Computed values

1. Mg2NbRh4In (space group P4/mmm), neutral Rh vacancy, 32-atom cell, from the pure elements: MACE-MPA-0 (machine-learned potential) E_form 1.6 eV
2. delafossite PdCoO₂ (space group R3̄m, #166), Cd_Co defect, substitution level 1/7: r2SCAN (remark: doubtful) substitution energy E_sub 2.9 eV
3. tetragonal ordered ZnSe₀.₅S₀.₂₅Te₀.₂₅ (space group I4̄2m, #121): HSE06 calculated energy band gap 2.3 eV
4. HgTeSe2, sheet: HSE06 calculated largest spacing between adjacent energy levels near the Fermi level 2.185 eV, calculated energy separation between the highest filled and lowest empty states 2.185 eV
5. trigonal Mg₂Pd₃Sb (space group P3̄m1, #164): r2SCAN lattice parameter a 4.548 Å, lattice parameter c 5.551 Å, density ρ 8.177 g/cm3, mean nearest-neighbour (NN) spacing 2.744 Å, shortest interatomic contact 2.729 Å
6. orthorhombic V₃C (space group Pnma, #62), (010) facet, 6.5 Å thick film: HISS calculated energy band gap 0.0 eV
7. BaSi2 (space group P4332): r2SCAN formation energy per atom -0.4 eV atom⁻¹ [measured: BaSi2 (Pnma): formation enthalpy = -140 kJ/mol (powder, Knudsen effusion vapour pressures)]
8. rhombohedral RbNbCl₆ (space group R3̄m, #166), (112̄0) facet, 9.6 Å thick film: HSE06 calculated energy band gap 3.5 eV